Calculated properties

At the DFT-PBE level, ZrTaAlC (space group P-3m1) shows a volume of 15.8 Å³/atom.
According to SevenNet-l3i5 (machine-learned potential), ordered Nb$_{0.5}$Ta$_{0.5}$C (space group #166) has a volume of 11.3 Å³/atom.
At the DFT-r2SCAN level, Sc2In3AlN6 (space group Fmmm) shows a volume of 11.6 Å³/atom.
At the MACE-MPA-0 (machine-learned potential) level, SnGe$_{3}$Si$_{2}$N$_{8}$ (space group #6) (-1.5% uniaxial strain along [100]) shows a volume of 12.4 Å³/atom.
According to DFT-PBEsol, BaCaHfZrO$_{6}$ (space group #82) has a volume of 13.6 Å³/atom.
In the lab, HfCo2 (Fd-3m) shows a volume of 13.68 Å³/atom (diffraction). According to DFT (LDA), the Hf-Co compound HfCo$_{2}$ (space group #227) has a volume of 12.5 Å³/atom.
Experiment gives SiC (R3m) a volume of 10.33 Å³/atom (diffraction). At the Tersoff (force field) level, SiC (space group #156) shows a volume of 10.6 Å³/atom.
According to PET-OMat-S (machine-learned potential), Mg7Se2Te5 (space group R3m) has a volume of 32.3 Å³/atom.